Simulation summary

With rev-vdW-DF2, we obtain for the (101̄0) surface of Rh₃Ti [P6₃/mmc, no. 194] (9.4 Å thick layer) a density of states N(E) averaged over approximately EF ± 0.2 eV of 0.928 states/eV per atom.
Calculations on a (100)-oriented slab of InAg₃Ba (~8 Å thick, outermost Ag replaced by Cu) with DFT-r2SCAN yield a workfunction of 3.29 eV.
With DFT-HSE06, we obtain for distrontium stannate [P4₂/ncm, no. 138] a formation energy of -2.44 eV atom⁻¹.
Calculations on EuI2 [P21/c] with CHGNet 0.3.0 (machine-learned potential) yield a cell volume per atom of 42.4 Å^3/atom. Measurements on EuI2 (P21/c) find a volume of 41.04 Å³/atom (diffraction).
With DFT-r2SCAN, we obtain for the (100) surface of BaIr2Sn2 [P4/nmm] (4.5 Å film) a computed electronic band gap of 0.00 eV.
Calculations on MnHf₆P₂ [P6̄2m, no. 189] with DFT-PBEsol yield a formation energy of -0.74 eV atom⁻¹.
Calculations on a (110)-oriented slab of Al₅Cu₂Ni₂Ru (thickness t ≈ 8 Å (ordered-cell indices), In substitution at the outermost Al sites) with optB88-vdW yield a computed electronic band gap of 0.00 eV.
With DFT (LDA), we obtain for the (112̄0) surface of K₃Cl₂I [P3̄m1, no. 164] (4.6 Å thick layer) (remark: doubtful: it includes the strain energy of another functional's geometry) a specific surface energy of 0.25 J/m2.
Calculations on the (101̄0) surface of Rh₃ZrGe₂ [P6₃/mmc, no. 194] (11.0 Å thick layer) with MACE-MPA-0 (machine-learned potential) yield a specific surface energy of 1.74 J/m2.
With DFT-PBEsol, we obtain for the (100) surface of NiRuLaAs₂ [P4/nmm, no. 129] (4.2 Å thick layer) a specific surface energy of 1.33 J/m2.
With optB86b-vdW, we obtain for a neutral Al vacancy (site 3 of 3) in Ga2Al5P7 [Imm2] (28-atom cell) (remark: doubtful: the moment doesn't fit the electron count, so bands are partly filled on this k-mesh) a M_tot per cell of 1.15 μ_B and a maximum spin magnetic moment on a single atom of 0.159 μ_B.
Calculations on Rh substituting for Al (6-fold site) in δ-Pd2Al3 [P-3m1] (1 in 27) with PET-OMat-S (machine-learned potential) yield a substitution energy of 1.95 eV.
With DFT-r2SCAN, we obtain for Al(In) in Ge₂BiInTe₅ [P3m1, no. 156] (site fraction 1/4) a density of states N(E) averaged over approximately EF ± 0.4 eV of 0.252 states/eV per atom.
With AM05, we obtain for the (010) surface of CoLaC₂ [Cc, no. 9] (5.4 Å thick layer) an ionization potential of 2.55 eV.
Calculations on dipotassium nickel tetrafluoride [I4/mmm, no. 139] with DFT-HSE06 (remark: not the ground state) yield a cell volume per atom of 15.3 Å^3/atom. Experiment gives it a volume of 14.99 Å³/atom (diffraction).
With MACE-MPA-0 (machine-learned potential), we obtain for V substituting for Ti in TiSiC2 [Pmc21] (1 in 8) a substitution energy of 0.69 eV.
With DFT-r2SCAN, we obtain for HgCaSrP₂ [Cmc2₁, no. 36] a unit-cell parameter a of 4.261 Å, a unit cell dimension b of 16.84 Å and a lattice constant c of 6.928 Å.
Calculations on the (100) surface of DyCo2Ge2 [I4/mmm] (3.9 Å film) with PBEsol+DMFT yield a long-time d-shell moment in the paramagnet (maximum over sites) of 0.311 μ_B, a largest instantaneous d-electron local moment of 1.431 μ_B and a ratio of the quasiparticle effective mass to the band mass of 1.423.
Calculations on the (10-10) surface of Li2TeF6 [P-31m] (13.1 Å film) with DFT-PBEsol yield a CBM depth below vacuum of 2.25 eV.
Calculations on Sn₂PbSSe₂ [I4/mmm, no. 139] with DFT-HSE06 yield a computed energy of the lowest unoccupied state relative to the highest occupied state of 0.050 eV.
With DFT-PBEsol, we obtain for NiCaSrSi₃ [P6̄2m, no. 189] a cell volume per atom of 20.0 Å^3/atom.
Calculations on V(In)× (site 1 of 2) in In₂Zn₃Ge₃N₈ [Cmm2, no. 35] (32-atom supercell) with DFT-HSE06 (remark: doubtful: the cell, or its vacuum, may be too small for this result) yield a density of states N(E) averaged over approximately EF ± 0.4 eV of 0.075 states/eV per atom.
Calculations on the (10-10) surface of Mn2Ga2Si [P-3m1] (10.4 Å film) with vdW-DF-cx yield a total magnetic moment per atom of 0.91 μB/atom.
Calculations on Ag₂BaGe₂ [Fmmm, no. 69] with DFT-r2SCAN yield a bulk modulus of 64 GPa.
With PET-OMAD-S (machine-learned potential), we obtain for Al(In) in wurtzite indium monophosphide [P6₃mc, no. 186] (site fraction 1/24) a substitution energy of -0.65 eV.
Calculations on Sn(Be) in orthorhombic beryllium silicon nitride (site fraction 1/8) with DFT-PBEsol yield a computed max. energy gap near EF of 2.728 eV and a computed energy of the lowest unoccupied state relative to the highest occupied state of 1.133 eV.
Calculations on a (100) film of Cd3Zn2S5 (about 8 Å thick ({110} on the underlying cubic axes)) with sX-LDA yield a computed lowest direct bandgap of 2.679 eV.
Calculations on Sb(As) (site 1 of 3) in ordered MoAs₀.₇₅P₀.₂₅ [Pm, no. 6] (site fraction 1/12) with BEEF-vdW (remark: doubtful: it includes the strain energy of another functional's geometry) yield a substitution energy of 1.11 eV.
With r2SCAN+D3(BJ)-ATM, we obtain for γ-indium(II) selenide [R3m, no. 160] a computed max. energy gap near EF of 0.868 eV and a computed energy of the lowest unoccupied state relative to the highest occupied state of 0.868 eV. When it is measured, the band gap is 1.26 eV (γ, single crystal, 300 K, direct).
Calculations on V(Zn)× in ZnAuNb₄C₂ [P6̄m2, no. 187] (32-atom supercell) with DFT-r2SCAN yield an average displacement of first-nearest-neighbor atoms away from the defect site of -0.018 Å and a largest atomic shift in the host crystal of 0.067 Å.
With DFT-r2SCAN, we obtain for Lu substituting for Mg in orthorhombic MgSiN2 [Pna21] (1 in 8) a computed max. energy gap near EF of 3.942 eV and a computed energy of the lowest unoccupied state relative to the highest occupied state of 0.166 eV. When undoped MgSiN2 (wurtzite-type superstructure, orthorhombic, Pna21) is measured, the band gap is 5.6 eV (powder, X-ray absorption and emission spectroscopy).
With DFT-HSE06, we obtain for the (101̄0) surface of Cu₂AuY₃Mg₃ [P6̄2m, no. 189] (6.4 Å thick layer) (remark: doubtful: it includes the strain energy of another functional's geometry) a specific surface energy of 1.22 J/m2.